{"formula": "cubic lead zirconate", "sg": "No. 221", "xc": "SevenNet-0 (machine-learned potential)", "volume [Å³ per atom]": 14.9, "observed": "PbZrO3 (Pbam): volume 14.25 Å³/atom (300 K, diffraction)"}
{"formula": "BiSbSe3", "case": "sheet, +1% biaxial strain in its plane", "xc": "DFT (r2SCAN)", "calculated band gap [eV]": 0.82}
{"formula": "ordered W0.25Mo0.75S2", "sg": "No. 25", "xc": "optB88-vdW", "remark": "doubtful: it includes the strain energy of another functional's geometry", "formation energy [eV per atom]": -1.04}
{"formula": "HfSiGe2", "sg": "P3m1", "xc": "PET-OMat-S (machine-learned potential)", "volume [Å³ per atom]": 25.0}
{"formula": "tantalum molybdenum carbide Ta3Mo2C5", "sg": "No. 71", "case": "+2% (100) biaxial strain, out-of-plane dimension fixed", "xc": "DFT (PBE)", "mean distance to the nearest neighbour [Å]": 2.234, "shortest distance from Ta to its first shell of neighbours [Å]": 2.228, "longest distance from Ta to its first shell of neighbours [Å]": 2.263}
{"formula": "GST (Ge2Sb2Te5)", "sg": "No. 8", "case": "+1.2% strain applied along the [010] axis", "xc": "DFT (PBEsol)", "energy relative to the unstrained cell [meV/atom]": 1.703, "uniaxial stress, positive in tension [GPa]": 1.526}
{"formula": "LaYSc8Ga2N12", "sg": "C2/m", "xc": "DFT (PBEsol)", "formation energy [eV per atom]": -1.50}
{"formula": "rhombohedral indium oxide", "xc": "DFT (PBEsol)", "remark": "doubtful", "hole mass (harmonic mean over directions) [m_e]": 1.596}
{"formula": "lanthanum vanadium aluminum oxide La2VAlO6", "sg": "No. 123", "xc": "DFT (r2SCAN)", "density of states within about 0.2 eV of the Fermi level [states/eV per atom]": 0.196, "spin polarisation near the Fermi level [%]": 99.60}
{"formula": "ilmenite cadmium metastannate", "sg": "No. 148", "case": "+1.6% strain applied along the [0001] axis", "xc": "DFT (PBEsol)", "remark": "doubtful", "hole mass (harmonic mean over directions) [m_e]": 2.389}
{"formula": "Pb3HfTi2O9", "sg": "Pmm2", "xc": "MACE-MPA-0 (machine-learned potential)", "volume [Å³ per atom]": 13.9}
{"formula": "zirconium disulfide (ZrS2)", "case": "ultrathin sheet", "xc": "DFT (r2SCAN)", "electron affinity [eV]": 5.23}